formula  symmetry  system  theory  remark  result  measured
CsLa₄Zn₂GeAsO₅(0 0 1) surface  P2₁/m  -  r2SCAN  -  electron work function 1.63 eV  -
Mg₂HfZrO₆  R3  -  r2SCAN  -  net spin moment 0.00 μ_B/atom  -
K₂PbHgTe₄  I4̄2m  -  r2SCAN+rVV10  -  incompressibility 21 GPa  -
K3LiMo6Se8  P-1  -  r2SCANh  -  net spin moment 0.00 μ_B/atom  -
ordered Mg₀.₅Zn₀.₅O(1 2 0) surface  Pmc2₁  -  r2SCAN  -  surface energy σ 1.32 J m-2  -
Cr₃RuO₆  C2  -  r2SCAN  -  E_form -2.05 eV atom⁻¹  -
GaN (gallium nitride)  Pbca  -  r2SCAN  -  modulus of rigidity 109 GPa; Young's modulus of elasticity 276 GPa  GaN (P63mc): shear modulus = 118 GPa, Young's modulus = 290 GPa
Ba₃Ca₄H₁₂Br₂  P6̄  -  r2SCAN  -  incompressibility 38 GPa  -
CuReO4  Fd-3m  -  r2SCAN  -  modulus of rigidity 14.8 GPa; Young's modulus of elasticity 42 GPa  -
Co₂NS₄  Pca2₁  -  r2SCAN+rVV10  the magnetic order is undecided  net spin moment 0.29 μ_B/atom  -
Zn4Sb2Te3  P2221  -  r2SCAN+rVV10  -  mass per unit volume 5.53 g/cc; formation energy ΔEcp relative to the most competing phases 48 meV/atom; cohesive energy per atom 2.53 eV atom⁻¹  -
Ti₂(CN₂)N₂  Immm  interstitial He  r2SCAN  -  total magnetic moment of the cell with one extra He atom relative to the pristine cell 0.00 Bohr magnetons  -
Sc₂OsSi₂  C2/m  -  r2SCAN  -  mass per unit volume 6.48 g/cc; formation energy ΔEcp relative to the most competing phases 10 meV/atom; cohesive energy per atom 5.98 eV atom⁻¹; total DOS at the Fermi energy 0.51 per eV per atom  -
GdGaAl₂₂Ge₆O₄₈  P1  -  r2SCAN  -  incompressibility 191 GPa  -
Pb8Tb18MgI18  P-3m1  -  r2SCAN+rVV10  4f moments left out; the magnetic order is undecided  net spin moment 0.03 μ_B/atom  -
Li₆TlSn₈Br₂₄  C2  -  HSEsol  -  theoretical electronic band gap 1.52 eV  -
As2O5  P21/c  -  r2SCAN  -  incompressibility 104 GPa  As2O5 (P212121): bulk modulus = 78.1 GPa
Cs₈PdSn₇I₈O₄₈  P312  -  r2SCANh  -  theoretical electronic band gap 3.68 eV  -
TaCo₄Ga₃(0 0 1) surface  Pmmn  -  r2SCAN  -  r2SCAN molecular adsorption energy of H₂O -0.37 eV  -
Y₂Bi₁₂HfRuO₂₄  R3̄  -  r2SCAN  -  net spin moment 0.00 μ_B/atom  -
GaTaO4  Pbcn  -  r2SCAN  -  E_form -2.67 eV atom⁻¹  -
KNaMgSnSe₄  P2/c  -  r2SCAN+rVV10  -  mass per unit volume 4.39 g/cc; formation energy ΔEcp relative to the most competing phases 24 meV/atom; cohesive energy per atom 3.38 eV atom⁻¹  -
Tl₂Ti₄O₉  P1̄  -  r2SCAN+rVV10  -  volume per atom 13.7 A^3/atom  Tl2Ti4O9 (C2/m): volume = 13.78 Å³/atom (diffraction)
SrGaSbO  P6₃mc  -  HSE06  -  theoretical direct band gap 2.08 eV; bandgap calculated with spin–orbit coupling (SOC) 1.45 eV  -
LuAl₃C₃  R3m  -  HSE06  -  theoretical electronic band gap 0.83 eV  -
VNi₁₂CuZn₂  I4/mmm  -  r2SCAN  -  volume per atom 10.9 A^3/atom  -
TiO₂ (titanium dioxide)  Pbcn  -  r2SCAN  -  mass per unit volume 4.29 g/cc; formation energy ΔEcp relative to the most competing phases 16 meV/atom; cohesive energy per atom 6.77 eV atom⁻¹  TiO2 (rutile, P42/mnm): density = 4.25 g/cm³, cohesive energy = 6.6 eV per atom
HgCdTa₂O₇  Imma  neutral O vacancy defect, O-rich limit  HSE06  -  E_f 2.00 eV  -
Y₃Bi₂Cu₄O₆  P3̄m1  -  r2SCAN  -  mass per unit volume 6.66 g/cc; cohesive energy per atom 5.30 eV atom⁻¹; total DOS at the Fermi energy 0.102 per eV per atom  -
MgZrCl₆  P3̄1c  -  r2SCAN+rVV10  -  volume per atom 25.4 A^3/atom  -
PbMn2O5  P-1  -  r2SCAN+U+rVV10  -  net spin moment 0.00 μ_B/atom  -
AlP (aluminum phosphide)  Pbam  (0 1 0)-oriented surface  r2SCAN  -  E_vac − E_VBM 5.26 eV  -